DFT results

crystal	symmetry	case	functional	remark	result	experimental value
monoclinic InTe	C2/m, monoclinic	-	PBE+D3(BJ)	-	V/N 30.5 Å3/atom	InTe (Fm-3m): volume = 29.22 Å³/atom (diffraction)
trigonal Ge2Sc2Te5	P-3m1, trigonal	-	rVV10	without LO-TO splitting	highest Γ-point phonon frequency 227 cm-1	-
trigonal Cd3SeTe2	P3m1, trigonal	-	Stillinger-Weber (force field)	-	incompressibility 46 GPa	-
cubic MnCd2Al	Fm-3m, cubic	-	PBE+SOC	-	magnetization M 0.89 Bohr magnetons per atom	-
SnBiSbTe4	-	freestanding sheet, isotropic in-plane strain of +1.5%	PBE0@PBE	-	computed band gap 1.44 eV	-
half-Heusler HfNiSi	-	+2.25% strain along the [001] axis, no transverse cell relaxation	PET-OMat-S (machine-learned potential)	-	min. optical phonon freq. at Γ (imag. as negative) 228.7 cm-1	-
monoclinic Sc4Se3Te3	Pm, monoclinic	-	r2SCAN	-	computed band gap 0.00 eV	-
RuCo2Ni2Si10	R3m	-	r2SCAN	-	average DOS within approximately ±0.4 eV of the Fermi level 0.261 states/eV per atom	-
PbMgS2	P3m1	-	mBJ	-	computed smallest direct gap 2.475 eV	-
tetragonal GeBi2Te4	I-4m2, tetragonal	-	MACE-MPA-0 (machine-learned potential)	-	V/N 33.9 Å3/atom	GeBi2Te4 (R-3m): volume = 29.61 Å³/atom (diffraction)
hexagonal Na2NI	P-6m2, hexagonal	-	r2SCAN	-	V/N 24.0 Å3/atom	-
monoclinic Ti4B3C	Pm, monoclinic	-	PBE	-	lattice parameter along the a axis 4.537 angstrom; cell length b 2.985 angstrom; lattice constant c 6.065 angstrom; crystal density 4.769 g/cm³; nearest-neighbor distance averaged over all atoms 2.045 angstrom; β angle of the conventional unit cell 90.00 degrees	-
YCl3	-	sheet, on the lattice of InCl3	rSCAN	-	E_vac − E_CBM 3.58 eV	-
Ruddlesden-Popper Sr2TiO4	I4/mmm	-	WC	-	polycrystalline shear modulus in the Voigt-Reuss-Hill approximation 83.57 GPa; E_VRH 209.1 GPa; elastic stiffness coefficient c11 271.2 GPa; elastic stiffness coefficient c12 67.32 GPa; elastic stiffness coefficient c13 83.02 GPa	-
trigonal GaAl3B2N6	P3m1, trigonal	-	LDA	-	V/N 9.1 Å3/atom	-
orthorhombic SrPbTi2O6	Pmm2, orthorhombic	under 16 GPa pressure	mBJ	-	computed smallest direct gap 2.833 eV	-
HfZrSe2Te2	P-3m1	+1.5% biaxial strain in the (0001) plane	r²SCAN+D3(BJ)	-	lattice parameter along the a axis 3.922 angstrom; lattice constant c 12.87 angstrom; crystal density 6.616 g/cm³; nearest-neighbor distance averaged over all atoms 2.795 angstrom; smallest first-neighbour distance of tellurium 2.869 angstrom; largest Te–ligand distance in the first coordination shell 2.869 angstrom	-
gamma-VH2	-	-	MACE-MPA-0 (machine-learned potential)	-	incompressibility 198 GPa	-
tetragonal Sr2TiSnO6	I4/m, tetragonal	+3% strain along the [001] axis, no transverse cell relaxation	HSE06	-	computed band gap 4.10 eV	-
cubic perovskite CsHgF3	-	ε_biax = +2% in the (001) plane	PBE+D3(BJ)	-	energy relative to the unstrained structure 5.740 meV/atom; mean in-plane stress σ∥ (positive = tensile) 2.301 GPa	-
NaMnP3O9	P-6c2	-	r2SCAN	-	magnetization M 0.00 Bohr magnetons per atom	-
MoSeTe	-	freestanding sheet, isotropic in-plane strain of +3%	HSE06@PBE	-	computed band gap 1.55 eV	-
MoPd2NiGe2	P-4m2	-	MACE-MPA-0 (machine-learned potential)	-	incompressibility 147 GPa	-
cubic Sn5Ge3	P-43m, cubic	ε_biax = -1.2% in the (001) plane	GFN1-xTB (tight binding)	-	V/N 29.3 Å3/atom	-